compound & symmetry & case & measured & method & remark & result \\
\hline
aluminium vanadate & #119 & (100) in-plane biaxial strain of +1%, no out-of-plane cell relaxation & - & PW91 & doubtful & CBM effective mass 0.43 m₀ \\
Cs$_{5}$RbBr$_{6}$ & #10 & -2.4% uniaxial deformation along [100] & - & PBE & - & cell length a 9.519 Å; lattice constant b 4.375 Å; lattice parameter c 12.48 Å; volumetric mass density 4.141 g cm⁻³; mean NN distance 3.702 Å; minimum first-shell coordination distance d$_{min}$ of Br 3.654 Å \\
tetragonal WSi2 & I4/mmm & -1% biaxial strain in the (001) plane & unstrained WSi2 (I4/mmm): volume 13.48 Å³/atom (diffraction) & PBEsol & - & average volume per atom 13.2 Å^3/atom \\
Zr2CN & R-3m & - & - & PBEsol & - & average volume per atom 12.3 Å^3/atom \\
InGaS$_{2}$ & - & free-standing 2D crystal & - & PBE+D3(BJ) & doubtful & ionisation energy 6.18 eV \\
BiSb & R3m & +4.5% uniaxial strain along [0001], other dimensions held & - & PBEsol & - & E$_{strained}$ − E$_{unstrained}$ 8.236 meV atom⁻¹; longitudinal stress in uniaxial tension (+) or compression (−) 1.596 GPa \\
InSbCl$_{3}$I$_{3}$ & #143 & - & - & HSE06@PBE & - & calculated lowest direct bandgap 2.887 eV \\
In$_{2}$CTe & #160 & under biaxial strain of +2% in the (0001) plane & - & PBE & without LO-TO splitting & maximum zone-center phonon frequency (no LO-TO splitting) 478 cm⁻¹ \\
InGa3Al2As6 & P3m1 & - & - & TPSS & - & CBM effective mass 0.05 m₀ \\
ScTlS$_{2}$ & #194 & under biaxial strain of -1% in the (10-10) plane & - & r2SCAN & - & E$_{strained}$ − E$_{unstrained}$ 1.707 meV atom⁻¹; average in-plane stress (tensile positive) -1.192 GPa \\
Rb2FBr & P4/mbm & +1% uniaxial strain along [100] & - & PBE+D3(BJ) & - & CBM effective mass 0.42 m₀ \\
WPI & #187 & - & - & PBE+D3(BJ) & - & volumetric mass density 9.610 g cm⁻³; mean NN distance 2.621 Å; cell length a 3.340 Å; lattice parameter c 12.22 Å; I-site bond length averaged over the 3 nearest neighbours 2.804 Å \\
Hf$_{3}$ZrO$_{8}$ & #111 & under biaxial strain of -1.2% in the (001) plane & - & r2SCAN & - & E$_{strained}$ − E$_{unstrained}$ 6.563 meV atom⁻¹; average in-plane stress (tensile positive) -7.689 GPa \\
KLiNb$_{2}$O$_{6}$ & #146 & - & - & HSE06 & - & calculated VBM–CBM gap 4.01 eV \\
rock-salt gallium(II) telluride & #225 & - & GaTe (C2/m): bulk modulus 36.1 GPa (high-pressure diffraction) & rev-vdW-DF2 & - & bulk elastic modulus 49 GPa \\
InGa$_{2}$AlSb$_{4}$ & #25 & - & - & SevenNet-0 (machine-learned potential) & - & average volume per atom 31.7 Å^3/atom \\
HfZrIrP & Pm & - & - & MACE-MPA-0 (machine-learned potential) & - & formation enthalpy -1.09 eV atom⁻¹ \\
paraelectric LN & - & - & volume 10.29 Å³/atom (diffraction) & r2SCAN & - & average volume per atom 10.6 Å^3/atom \\
Pb$_{2}$BiNbO$_{6}$ & #25 & at p = 2 GPa & - & rev-vdW-DF2 & - & calculated lowest direct bandgap 1.419 eV \\
CdCl2-type manganese chloride & - & - & - & LDA & not the ground state & net magnetic moment μ 1.67 μ_B/atom \\
GeSc2SeTe3 & Imm2 & - & - & PBE & - & average volume per atom 28.1 Å^3/atom \\
In$_{5}$GaAsP$_{2}$Sb$_{3}$ & #6 & - & - & HSE03 & doubtful: the step to a band edge, which was taken from another method's bands, may not hold here & calculated VBM–CBM gap 0.00 eV \\
CsNaF2 & R-3m & +1.5% biaxial strain in the (0001) plane, other dimensions held & - & HSE06@PBE & - & calculated VBM–CBM gap 7.39 eV \\
La$_{4}$N$_{3}$F$_{3}$ & #10 & under biaxial strain of -3% in the (001) plane & - & r2SCAN & - & average volume per atom 17.3 Å^3/atom \\